manganese-doped wurtzite ZnO (8.33% of cation sites), unstressed, disorder represented by a single Zn₄₄Mn₄O₄₈ quasirandom cell by LDA (remark: not checked against measurements) -> unit-cell parameter a 3.194 Å, cell length c 5.169 Å
CaTiO₃ (perovskite, 8 f.u. cell, 3 Zr in place of Ti), P1, one SQS, σij = 0, pseudocubic frame with a ≤ b ≤ c by r2SCAN+rVV10 (remark: not checked against measurements) -> cell parameter a 3.880 Å, lattice constant b 3.890 Å, unit-cell dimension c 3.892 Å, unit-cell volume per formula unit (V/Z) 58.72 Å3, mean metal–anion–metal bridging angle between octahedra 150.1 deg, largest absolute difference between a cell angle and 90° 1.5 deg
scandium-doped wurtzite AlN (27.1% of cation sites), (0001) film, in-plane biaxial strain +1%, a single quasi-random Al₃₅Sc₁₃N₄₈ configuration by r2SCAN+rVV10 (remark: not checked against measurements) -> unit-cell parameter a 3.261 Å, cell length c 4.951 Å
Al-substituted rutile TiO₂ (8-f.u. supercell, 2 Al_Ti, 1 oxygen vacancy), lowest-energy configuration found, (101) film strained 50% of the way to the IrO₂ lattice, space group P1, ideal rutile axes by r2SCAN+rVV10 (remark: not checked against measurements) -> cell parameter a 4.561 Å, lattice constant b 4.504 Å, unit-cell dimension c 2.956 Å, unit-cell volume per formula unit (V/Z) 30.35 Å3, largest absolute difference between a cell angle and 90° 1.7 deg
Ce-substituted Pca2₁ ZrO₂, 6.25% of cation sites, (111) film, in-plane biaxial strain 0%, a single quasi-random Zr₃₀Ce₂O₆₄ configuration by r2SCAN (remark: not checked against measurements) -> unit-cell parameter a 5.302 Å, b 5.102 Å, cell length c 5.128 Å
hcp lead (P6₃/mmc) by RPBE (remark: the lattice has imaginary phonons at 295 K in one or more functionals) -> a-axis lattice constant 3.5837 Å, cell length c 5.9649 Å; vs expt.: a = 3.48, c = 5.59 Å (diffraction)
zinc-blende-structured AlN with 4.17 compensating cation vacancies per 100 cation sites and 4.17 compensating N vacancies per 100 N sites, variable-cell relaxation to zero stress, Al₄₆N₄₆ supercell by r2SCAN -> unit-cell parameter a 4.388 Å
yttrium-doped wurtzite GaN (33.3% of cation sites), (0001) film, in-plane biaxial strain +2%, a single quasi-random Ga₃₂Y₁₆N₄₈ configuration by r2SCAN+rVV10 (remark: not checked against measurements) -> unit-cell parameter a 3.466 Å, cell length c 5.184 Å
perovskite CaTiO3, (110) film at 0% biaxial strain, space group P-1, pseudocubic axes a ≤ b by r2SCAN+rVV10 (remark: not checked against measurements) -> cell parameter a 3.803 Å, lattice constant b 3.813 Å, unit-cell dimension c 3.809 Å, unit-cell volume per formula unit (V/Z) 55.23 Å3, mean metal–anion–metal bridging angle between octahedra 154.4 deg, largest absolute difference between a cell angle and 90° 0.4 deg
InAs (F-43m) by PBEsol -> a-axis lattice constant 6.086 Å; vs expt.: a = 6.06 Å (cubic)
boron-doped wurtzite Al₀.₆₇Sc₀.₃₃N (16.7% of cation sites), (0001) film, in-plane biaxial strain -3%, a single quasi-random Al₂₄Sc₁₆B₈N₄₈ configuration by LDA (remark: not checked against measurements) -> unit-cell parameter a 3.103 Å, cell length c 4.941 Å
Nd-substituted rutile TiO₂ (16-f.u. supercell, 2 Nd_Ti, 1 oxygen vacancy), lowest in energy of the arrangements tried, relaxed to σij = 0, P1 space group, indexed on the ideal rutile cell with a ≤ b by PBEsol (remark: not checked against measurements; the rutile cell is partly reconstructed; the rutile cell can't hold a distortion that may lower it) -> cell parameter a 4.637 Å, lattice constant b 4.708 Å, unit-cell dimension c 3.075 Å, unit-cell volume per formula unit (V/Z) 33.48 Å3, largest absolute difference between a cell angle and 90° 3.8 deg
polar orthorhombic (Pca2_1) Hf₀.₅Zr₀.₅O₂, Al on 3.12% of cation sites, Ga on 3.12% of cation sites, compensating O vacancies on 1.56% of O sites, unstressed, disorder represented by a single Hf₁₅Zr₁₅AlGaO₆₃ quasirandom cell by PBEsol (remark: not checked against measurements) -> unit-cell parameter a 5.233 Å, b 5.018 Å, cell length c 5.050 Å
Hf₀.₅Zr₀.₅O₂:Lu (Pca2₁, 6.25% cation-site substitution, 1.56% of O sites vacant for charge balance), (111) film, in-plane biaxial strain -2%, a single quasi-random Hf₁₅Zr₁₅Lu₂O₆₃ configuration by LDA (remark: not checked against measurements) -> unit-cell parameter a 5.152 Å, b 4.973 Å, cell length c 5.016 Å
CaCu5-type LaCu5 (P6/mmm) by PBEsol -> a-axis lattice constant 5.1026 Å, cell length c 4.0333 Å; vs expt.: a = 5.18, c = 4.13 Å (D2d)
wurtzite AlN with Y on 50% of the cation sites, stress-free, one quasi-random Al24Y24N48 cell by r2SCAN (remark: not checked against measurements) -> unit-cell parameter a 3.515 Å, cell length c 5.165 Å
h-BN-like AlN with 4.17% B substitution on the cation sublattice, layers constrained to be planar, wz (0001) in-plane lattice, ε∥ = +3%, 1 SQS, Al₄₆B₂N₄₈ by r2SCAN (remark: not checked against measurements) -> unit-cell parameter a 3.179 Å, cell length c 4.320 Å
layered hexagonal (held flat) Al0.75Sc0.25N with Be on 4.17% of the cation sites and O on 4.17% of the anion sites, stress-free, one quasi-random Al34Sc12Be2N46O2 cell by r2SCAN (remark: not checked against measurements) -> unit-cell parameter a 3.386 Å, cell length c 4.260 Å
LuPd₂Si₂ (I4/mmm) by RPBE -> a-axis lattice constant 4.1424 Å, cell length c 10.0346 Å
HfO₂:La (Pca2₁, 6.25% cation-site substitution, 1.56% of O sites vacant for charge balance), (111) film, in-plane biaxial strain -3%, a single quasi-random Hf₃₀La₂O₆₃ configuration by r2SCAN (remark: not checked against measurements) -> unit-cell parameter a 5.216 Å, b 5.018 Å, cell length c 5.084 Å
Hf-substituted rutile TiO₂ (1 Hf_Ti per 8-f.u. cell), P1 phase, epitaxially strained in the (101) plane to match SnO₂, axes of the ideal rutile parent cell by LDA (remark: not checked against measurements; for one orientation of the dopants) -> cell parameter a 4.721 Å, lattice constant b 4.725 Å, unit-cell dimension c 2.936 Å, unit-cell volume per formula unit (V/Z) 32.68 Å3, largest absolute difference between a cell angle and 90° 3.3 deg
B2 MgTl by RPBE -> a-axis lattice constant 3.747 Å; vs expt.: a = 3.635 Å (CsCl type (B2))
Hf₀.₅Zr₀.₅O₂ in the polar orthorhombic Pca2_1 structure doped with Si at 6.25% of cation sites and containing uncompensated O vacancies at 3.12% of O sites, unstressed, disorder represented by a single Hf₁₅Zr₁₅Si₂O₆₂ quasirandom cell by HSE06 (remark: not checked against measurements; the polar phase is strongly distorted) -> unit-cell parameter a 5.276 Å, b 5.036 Å, cell length c 5.050 Å
calcium-doped wurtzite ZnO (33.3% of cation sites), unstressed, disorder represented by a single Zn₃₂Ca₁₆O₄₈ quasirandom cell by LDA (remark: not checked against measurements) -> unit-cell parameter a 3.376 Å, cell length c 5.152 Å